| Compound | Symmetry | Case | Method | Remark | Highest optical phonon frequency at Γ [cm-1] | measured |
|---|---|---|---|---|---|---|
| Ca<sub>2</sub>ZrTiO<sub>6</sub> | Amm2 | at the lattice parameters of Pb<sub>2</sub>ZrTiO<sub>6</sub> | DFT (PBEsol) | without LO-TO splitting | 752 | - |
| W<sub>2</sub>S<sub>3</sub>Se | P-3m1 | (0001) in-plane biaxial strain of -1.2% | PBE+D3(BJ) | without LO-TO splitting | 438 | - |
| α-NiS | P63/mmc | +2% biaxial strain in the (0001) plane | RPBE | without LO-TO splitting | 279 | unstrained NiS (R3m): highest zone-centre phonon = 370 cm⁻¹ (Raman) |
| Sc2CaHfO6 | R3 | - | SevenNet-l3i5 (machine-learned potential) | without LO-TO splitting | 632 | - |
| ScIn<sub>3</sub>O<sub>6</sub> | P-3m1 | - | MACE-MPA-0 (machine-learned potential) | without LO-TO splitting | 592 | - |
| Ba<sub>2</sub>TiSnO<sub>6</sub> | P4/mmm | - | DFT (PBEsol) | without LO-TO splitting | 687 | - |
| Rb<sub>2</sub>Co<sub>3</sub>S<sub>4</sub> | Fmmm | - | SevenNet-0 (machine-learned potential) | without LO-TO splitting | 354 | - |
| Ga<sub>2</sub>PBr | P4/mmm | - | SevenNet-0 (machine-learned potential) | without LO-TO splitting | 116 | - |
| ScGaAl2N4 | P-42m | at 5 GPa | DFT (PBEsol) | without LO-TO splitting | 718 | - |
| cubic HfO<sub>2</sub> | Fm-3m | - | DFT (PBEsol) | without LO-TO splitting | 580 | HfO2 (monoclinic, P21/c): highest zone-centre phonon = 774 cm⁻¹ (highest Raman-active mode, Raman spectroscopy) |
| Ba2ScTaO6 | P4/mmm | -3.6% biaxial strain in the (001) plane, other dimensions held | DFT (PBE) | without LO-TO splitting | 728 | - |
| In<sub>2</sub>AlSb<sub>3</sub> | Imm2 | at the lattice parameters of Ga<sub>2</sub>AlSb<sub>3</sub> | MACE-MPA-0 (machine-learned potential) | without LO-TO splitting | 345 | - |